First-principles data

rhombohedral MgGeO3 (magnesium metagermanate) (R32, #155) by evGW@r2SCAN → computed minimum direct band gap 6.515 eV; vs expt.: MgGeO3 (Pbca): optical gap = 5.68 eV (polycrystal, 295 K, diffuse reflectance)
orthorhombic Cs4H4PdPt (Cmmm, #65) by r2SCAN+SOC → computed minimum direct band gap 1.352 eV
AuLiCuPSe4 (I-4), +0.5% uniaxial strain along [001] by hybrid DFT (HSE06) → computed minimum direct band gap 1.486 eV, E_strained − E_unstrained 0.054 meV/atom, uniaxial stress (tension positive) 0.158 GPa
rhombohedral As3S6Sc (R3m, #160) by HSE06+D3(BJ) → computed minimum direct band gap 1.434 eV, hole conductivity effective mass (directional harmonic mean) 0.759 m0
tetragonal KO4Rb2V (I-42m, #121), at 2.5 GPa by DD-r2SCANH → computed minimum direct band gap 7.682 eV
monoclinic ClGaS (P21/m, #11) by DD-PBE0 → computed minimum direct band gap 5.079 eV
tetragonal BHg2LiSe4 (I-4, #82), +3% biaxial strain in the (001) plane, other dimensions held by hybrid DFT (HSE06) → computed minimum direct band gap 1.380 eV, E_strained − E_unstrained 14.00 meV/atom, mean in-plane stress (negative in compression) 3.040 GPa
wurtzite BeTe (P63mc), +1.5% biaxial strain in the (11-20) plane by vdW-DF3-opt1 → computed minimum direct band gap 2.728 eV; vs expt.: unstrained BeTe (F-43m): smallest direct gap = 4.1 eV (298 K)
orthorhombic Mo3Te8W (Imm2, #44), +3% biaxial strain in the (010) plane by evGW@r2SCAN → computed minimum direct band gap 1.160 eV
berndtite (tin(IV) sulfide) (P-3m1, #164), +2.4% shear strain between [0001] and [11-20] by rev-vdW-DF2 → computed minimum direct band gap 1.495 eV; vs expt.: unstrained SnS2 (CdI2 type (C6), P-3m1): smallest direct gap = 2.88 eV (direct transition, optical absorption)
monoclinic CsI2RbSe6 (Pm, #6) by TASK → computed minimum direct band gap 0.607 eV
trigonal AlAsSeSi (P3m1, #156) by r2SCAN+D4 → computed minimum direct band gap 1.972 eV
monoclinic GaNa3O8P2 (C2/m, #12) by hybrid DFT (HSE06) → computed minimum direct band gap 6.442 eV
hexagonal SrSe (strontium selenide) (P63/mmc, #194) by DFT (PBEsol) → computed minimum direct band gap 2.354 eV; vs expt.: SrSe (NaCl type, Fm-3m): smallest direct gap = 4.47 eV (single crystal, 2 K, direct gap at X point)
tetragonal CaCs2MgSb2 (P-4m2, #115), on the lattice of Cs2CaMgBi2 by hybrid DFT (HSE06) → computed minimum direct band gap 1.700 eV
tetragonal FHgRb (P4/nmm, #129) by B3PW91 → computed minimum direct band gap 2.874 eV
orthorhombic ZrF4 (zirconium fluoride) (Fdd2, #43) by HSEsol+SOC → computed minimum direct band gap 8.420 eV
monoclinic C3Cd2 (C2/m, #12), on the lattice of Mg2C3 by hybrid DFT (HSE06) → computed minimum direct band gap 2.077 eV
Cu2ZnGeTe4 (I-4), -1.5% biaxial strain in the (001) plane by revM06 (remark: doubtful) → computed minimum direct band gap 2.455 eV
tetragonal Ba2HfS2Se2 (I4/mmm, #139), +2.4% biaxial strain in the (001) plane, other dimensions held by GLLB-SC → computed minimum direct band gap 1.907 eV
tetragonal HfSiO4 (hafnium orthosilicate) (I41/amd, #141), at 10 GPa by hybrid DFT (HSE06) → computed minimum direct band gap 7.390 eV
rhombohedral Ga2S3 (gallium sesquisulfide) (R-3c, #167) by hybrid DFT (HSE06) → computed minimum direct band gap 1.744 eV; vs expt.: Ga2S3 (Cc): band gap = 2.8 eV
tetragonal CsCuNa2O2 (I4/mmm, #139) by DFT (r2SCAN) → computed minimum direct band gap 2.632 eV
trigonal Cs3MoNaO8W (P3m1, #156) by RS-DDH → computed minimum direct band gap 7.960 eV